Simulation summary

[PBEsol] In3AlP2As2 [Cm], +2% biaxial strain in the (001) plane: lattice parameter along the a axis = 14.02 angstrom, b = 4.247 angstrom, unit-cell parameter c = 7.094 angstrom, mass density = 4.674 g/cm3, mean NN distance = 2.502 angstrom, shortest bond length from In to its first coordination sphere = 2.547 angstrom
[PBE+U] Eu3Mo2O9 [R-3c]: lattice parameter along the a axis = 9.820 angstrom, unit-cell parameter c = 13.72 angstrom
[r2SCAN] La2NiO4 [Fmmm]: lattice parameter along the a axis = 5.476 angstrom, b = 5.478 angstrom, unit-cell parameter c = 12.49 angstrom, mass density = 7.098 g/cm3, mean NN distance = 2.129 angstrom, shortest bond length from La to its first coordination sphere = 2.336 angstrom [measured: density 7.02 g/cm³ (powder, 298 K, from literature cell parameters, X-ray density)]
[PBEsol] PdCd3 [Pm-3m]: lattice parameter along the a axis = 4.157 angstrom, mass density = 10.26 g/cm3, mean NN distance = 2.939 angstrom
[r2SCAN] Cd4Se3Te [P3m1]: lattice parameter along the a axis = 4.417 angstrom, unit-cell parameter c = 14.42 angstrom, mass density = 5.551 g/cm3, mean NN distance = 2.680 angstrom
[r2SCAN] PbIn2ZrO6 [R32]: lattice parameter along the a axis = 5.794 angstrom, unit-cell parameter c = 14.02 angstrom, mass density = 7.629 g/cm3, mean NN distance = 2.090 angstrom
[PBEsol] TiO2(B), +2.4% biaxial strain in the (010) plane: lattice parameter along the a axis = 12.47 angstrom, b = 3.662 angstrom, unit-cell parameter c = 6.694 angstrom, mass density = 3.629 g/cm3, mean NN distance = 1.856 angstrom, shortest bond length from Ti to its first coordination sphere = 1.781 angstrom [measured: TiO2 (C2/m): a = 12.197, b = 3.754, c = 6.535 Å (on the paper's own axes); unstrained TiO2 (TiO2(B), monoclinic, C2/m): density 3.73 g/cm³]
[PBE] ZrW5N6 [P-31m], +0.5% uniaxial strain along [1-100]: lattice parameter along the a axis = 5.015 angstrom, unit-cell parameter c = 5.817 angstrom, mass density = 14.39 g/cm3, mean NN distance = 2.195 angstrom, shortest bond length from W to its first coordination sphere = 2.178 angstrom, maximum distance from W to its first-shell neighbors = 2.227 angstrom
[PBE] Sr3TiRu2O9 [Cmmm], +1.5% uniaxial strain along [100]: lattice parameter along the a axis = 5.669 angstrom, b = 16.68 angstrom, unit-cell parameter c = 3.950 angstrom, mass density = 5.842 g/cm3, mean NN distance = 2.131 angstrom, shortest bond length from Ru to its first coordination sphere = 1.975 angstrom
[r2SCAN] NiCrO4 [Cmcm]: lattice parameter along the a axis = 5.470 angstrom, b = 8.158 angstrom, unit-cell parameter c = 6.108 angstrom, mass density = 4.257 g/cm3, mean NN distance = 1.713 angstrom, shortest bond length from Ni to its first coordination sphere = 1.975 angstrom [measured: a = 5.482, b = 8.237, c = 6.147 Å (diffraction, on the paper's own axes)]
[PBEsol] Sr2ZrHfO6 [I4/m]: lattice parameter along the a axis = 5.730 angstrom, unit-cell parameter c = 8.302 angstrom, mass density = 6.592 g/cm3, mean NN distance = 2.180 angstrom
[LDA] InScO3 [P63/mmc]: lattice parameter along the a axis = 3.404 angstrom, unit-cell parameter c = 12.40 angstrom, mass density = 5.547 g/cm3, mean NN distance = 2.064 angstrom